| formula | symmetry | system | functional | average volume per atom [Å3/atom] | expt. |
|---|---|---|---|---|---|
| orthorhombic HfPb<sub>2</sub>GeO<sub>8</sub> | No. 44 | - | DFT (r2SCAN) | 12 | - |
| orthorhombic BeHg<sub>3</sub>S<sub>2</sub>Se<sub>2</sub> | No. 42 | -2% biaxial strain in the (001) plane | DFT (r2SCAN) | 24 | - |
| orthorhombic NbRh<sub>2</sub> | No. 63 | - | hybrid DFT (HSE06) | 15 | - |
| hexagonal RbZnAs | No. 187 | - | PET-OMat-S (machine-learned potential) | 30 | - |
| rock-salt BP | - | - | DFT (PBEsol) | 10 | BP (F-43m): volume 11.77 Å³/atom (diffraction) |
| tetragonal Y<sub>2</sub>CoCuC | No. 123 | - | optB88-vdW | 18 | - |
| tetragonal Mo<sub>4</sub>N<sub>3</sub> | No. 139 | - | PET-OMat-S (machine-learned potential) | 11 | - |
| Li4OI2 | I4/mmm | - | DFT (PBEsol) | 18 | - |